DFT results

r2SCAN run on Ni5Pt3 (space group Cmmm, #65), O_i⁰, in the platinum-rich limit, using a cell of 32 atoms finished: defect formation energy = 0.1 eV
r2SCAN run on Y2Ge3N4O3 (space group P-421m), (100) surface, 3.9 Å film finished: electron affinity = 2.8 eV
BEEF-vdW run on Pt5Co(100) surface (space group Cmmm, #65), 7.7 Å slab (remark: doubtful: it includes the strain energy of another functional's geometry) finished: surface energy per unit area = 1.9 J/m^2
PBEsol run on L12 SnNi3 (space group Pm-3m, #221), Rh_Sn, substitution level 1/8 finished: substitution energy E_sub = 1.7 eV
HSE06 run on MoSnSe4 (space group Cm, #8), two-dimensional crystal, 4 layers thick finished: electronic DOS in a window of about ±0.2 eV centered on the Fermi energy = 0.303 states/eV per atom
PBEsol run on BiCuO2 (space group P-1, #2), Ni_Cu (site 2 of 2), substitution level 1/6 (remark: doubtful: it relaxed to a cell whose proportions differ from the given one's by over 8%) finished: substitution energy E_sub = 0.7 eV
HSE06 run on Pd6Ca2Si(0001) surface (space group R-3m, #166), 5.0 Å slab (remark: doubtful: it includes the strain energy of another functional's geometry) finished: surface energy per unit area = 1.0 J/m^2
HSEsol+SOC run on BaO3(010) surface (space group Aea2, #41), 10.7 Å slab finished: theoretical direct band gap = 4.256 eV
SG4 run on Ga5NPAs3(010) surface (space group Cm, #8), 3.8 Å slab finished: electron affinity = 3.4 eV
PBEsol run on MgY4In3 (space group I4/mmm), (100) surface, 10.5 Å film finished: electronic DOS in a window of about ±0.2 eV centered on the Fermi energy = 0.854 states/eV per atom
PBEsol+DMFT run on RuTa2N3 (space group P-62m, #189) finished: largest persistent d-electron local moment in the paramagnet = 0.260 μB, largest equal-time local magnetic moment of any d shell = 1.551 μB, m*/m_band = 1.215
MACE-MPA-0 (machine-learned potential) run on lacunar spinel GaV4Se8 (space group F-43m, #216) finished: average volume per atom = 21 Å³ per atom [experiment: volume 20.02 Å³/atom (diffraction)]
r2SCAN run on AlCuLaSi2 (space group I-4m2, #119) finished: a = 4.122 Å, c-axis lattice parameter = 10.68 Å, density ρ = 5.229 g/cc, ⟨dNN⟩ = 2.630 Å, shortest nearest-neighbor distance = 2.484 Å
rev-vdW-DF2 run on AgPdZrMg (space group F-43m, #216), V_Mg⁰, relative to the pure elements, supercell of 32 atoms (remark: doubtful: it includes the strain energy of another functional's geometry) finished: defect formation energy = 2.4 eV
AM05 run on Ag3PdLa4 (space group P4/mmm, #123), Pt_Ag (14-fold site), substitution level 1/12 finished: electronic DOS in a window of about ±0.4 eV centered on the Fermi energy = 1.001 states/eV per atom
r2SCAN run on La2CN3Cl (space group Cmmm, #65), Te_Cl, substitution level 1/4 finished: a = 9.641 Å, b-axis length = 13.58 Å, c-axis lattice parameter = 3.977 Å, average distance from the dopant site to its 22 nearest neighbors = 3.645 Å, atomic volume change ΔΩ/Ω0 = 1.857 %
PBEsol run on Ta8V8Fe5Co3 (space group P422) finished: average volume per atom = 14 Å³ per atom
r2SCAN run on zeta′-SnAu5, Be_Au (next to 10 Au and 2 Sn), substitution level 1/20 finished: electronic DOS in a window of about ±0.4 eV centered on the Fermi energy = 0.263 states/eV per atom
r²SCAN+D3(BJ) run on SnHf2S5Se (space group Cm, #8), two-dimensional crystal, 2 layers thick finished: ⟨dNN⟩ = 2.551 Å, out-of-plane distance between the outermost atoms = 9.224 Å, mean interlayer distance = 6.032 Å
LDA run on VHf2S4Se2 (space group C2/m, #12), two-dimensional crystal, 2 layers thick finished: work function = 6.0 eV
r2SCAN run on Ni2HfTe3(001) surface (space group C2/m, #12), 21.3 Å slab finished: work function = 4.7 eV
vdW-DF3-opt2 run on Ga2InZr2 (space group P4/mbm, #127) finished: electronic DOS in a window of about ±0.4 eV centered on the Fermi energy = 0.491 states/eV per atom
PBEsol run on AuSn2Sb (space group R-3m), (11-20) surface, 6.3 Å film finished: surface energy per unit area = 0.6 J/m^2
PET-OMat-S (machine-learned potential) run on SnCdPbS3 (space group P3m1, #156) (remark: without LO-TO splitting) finished: highest phonon wavenumber at q = 0 (without LO–TO splitting) = 228 cm^-1